Calculated properties

- ordered Hf<sub>0.5</sub>Ti<sub>0.5</sub>O<sub>2</sub> [P2/c]: MACE-MPA-0+D3(BJ) (machine-learned potential) formation energy -3.5 eV/atom [expt.: Hf0.5Ti0.5O2 (orthorhombic alpha-PbO2 type, disordered, Pbcn): formation enthalpy = -3.513 eV/atom (powder, 298 K, oxide-melt solution calorimetry with tabulated oxide enthalpies)]
- AlInS<sub>3</sub> [R3c]: WC formation energy -0.9 eV/atom